Formula	Symmetry	Case	Theory	Result	experiment
BaCsI3(010) slab	Pnma, no. 62	5.2 Å thick film	r²SCAN	electron affinity (EA) 1.9 eV	-
NiPdCo(110) slab	I4mm, no. 107	5.5 Å thick film	GGA-PBE	theoretical energy gap 0.0 eV	-
TaNb2Al9	Immm	-	DFT-LDA	electronic DOS in a window of about ±0.4 eV centered on the Fermi energy 0.178 states/eV per atom	-
WNbS2Se2	P3m1, no. 156	Cl on the Se site (next to 3 Nb), Cl doping level: 25%	DFT-LDA	electronic DOS in a window of about ±0.4 eV centered on the Fermi energy 0.201 states/eV per atom	-
FeSi-type manganese silicide(001) slab	-	4.5 Å thick film	GGA-PBE	avg. NN distance r_NN 2.358 Å; vertical distance between the film's topmost and bottommost nuclei 3.054 Å; shortest interatomic distance d_min 2.330 Å	-
1T-PtSe2	P-3m1	-	DFT-LDA	electronic DOS in a window of about ±0.2 eV centered on the Fermi energy 0.253 states/eV per atom; ⟨v_F⟩ 4.826 10⁵ m/s	-
columbite titania	-	-	DFT-LDA	V/N 10 Å³/atom	TiO2 (P42/mnm): volume 10.39 Å³/atom (diffraction)
Nb4C2PS	P-6m2, no. 187	N on the C site, +2.4% biaxial strain in the (0001) plane, 1/8 doping	RPBE	electronic DOS in a window of about ±0.4 eV centered on the Fermi energy 0.416 states/eV per atom	-